Simulation summary

At the rVV10 level, Co1 Ir1 Pt8 (No. 83) shows a calculated VBM–CBM gap of 0.00 eV. According to vdW-DF2, C1 Mo1 N2 Nb3 (No. 71) has a heat of formation of -0.69 eV per atom. According to MACE-MPA-0+D3(BJ) (machine-learned potential), thortveitite-type Sc2Ge2O7 (C2/m) (+0.75% biaxial strain in the (100) plane) has a wavenumber of the lowest-lying optical phonon at the Brillouin zone centre (negative if imaginary) of -55.34 cm-1. At the r2SCAN+D3(BJ) level, Al1 In1 Se2 Te1 (No. 8) (+0.8% biaxial strain in the (001) plane) shows a volume of 26.3 A^3/atom. According to HSE06, Gd3 O12 Sc3 Te1 (No. 146) has a magnetic moment of 1.11 μB/atom. At the GGA-PBEsol level, Ag1 Sc1 Se2 (No. 156) shows a volume of 23.0 A^3/atom. According to HSE06, Ag4 Sr1 Zn1 (No. 187) has a calculated VBM–CBM gap of 0.00 eV. At the HSEsol level, Ti2N (Pmmn) (on the lattice of Mo2N) shows a D(E) averaged from about 0.2 eV below to about 0.2 eV above E$_F$ of 0.628 states/eV per atom. At the HSE06@PBE level, P2 Sr1 Zn2 (No. 164) shows a calculated VBM–CBM gap of 1.51 eV. In the lab, it shows a band gap of 1.7 eV (powder, diffuse reflectance). According to r2SCAN+rVV10, F8 In1 Ni2 (No. 12) (on the lattice of Pd2InF8) has a magnetic moment of 0.45 μB/atom. At the GGA-PBEsol level, Na6 O1 Te2 (No. 225) shows a volume of 24.5 A^3/atom. At the WC level, Br2 Hg1 I2 Li2 (No. 1) (remark: doubtful: it includes the strain energy of another functional's geometry) shows a heat of formation of -1.09 eV per atom. At the r²SCAN level, Ag2CuTaTe4 (P-42m) (at 1.5 GPa) shows a volume of 29.2 A^3/atom. At the mBEEF level, Al1 In1 Ta2 (No. 119) shows a volume of 17.6 A^3/atom. According to HSE06, SrMgZnN2 (I4mm) has a volume of 16.2 A^3/atom. According to MS1, Au4CuIn (P3m1) has a D(E) averaged from about 0.2 eV below to about 0.2 eV above E$_F$ of 0.269 states/eV per atom. According to PET-MAD-S 1.6+D3(BJ) (machine-learned potential), Bi4 P2 S3 (No. 164) has a heat of formation of -0.21 eV per atom. According to HSE06, CdIn2GeN4 (I-42m) has a calculated VBM–CBM gap of 1.16 eV. According to evGW0@r2SCAN, MgZn3S4 (P3m1) has a calculated VBM–CBM gap of 4.04 eV. Measurements on Zn0.75Mg0.25S (alloy, P63mc) find a band gap of 3.95 eV (film, 300 K, optical transmission). At the r2SCAN+rVV10 level, Sr2Zn2In2GaPb3 (C2) shows a D(E) averaged from about 0.2 eV below to about 0.2 eV above E$_F$ of 0.291 states/eV per atom. At the GGA-PBEsol level, Mg2 Se5 Te1 Zn4 (No. 156) shows a directionally averaged hole effective mass (harmonic mean) of 0.294 m_e, an isotropic shear modulus μ (Hill approximation) of 20.35 GPa, an E$_{VRH}$ of 54.34 GPa, a single-crystal elastic constant C11 of 85.07 GPa and a single-crystal elastic constant C12 of 42.30 GPa. At the MACE-MPA-0 (machine-learned potential) level, SrFePtP2 (I-4m2) shows a volume of 18.3 A^3/atom. At the r2SCAN+D3(BJ) level, Se3 Te1 Zn4 (No. 25) shows a volume of 23.7 A^3/atom. At the EAM (force field) level, Al3 Co1 Ta2 (No. 166) (remark: doubtful: it relaxed to a cell whose proportions differ from the given one's by over 8%) shows a wavenumber of the lowest-lying optical phonon at the Brillouin zone centre (negative if imaginary) of -48.62 cm-1.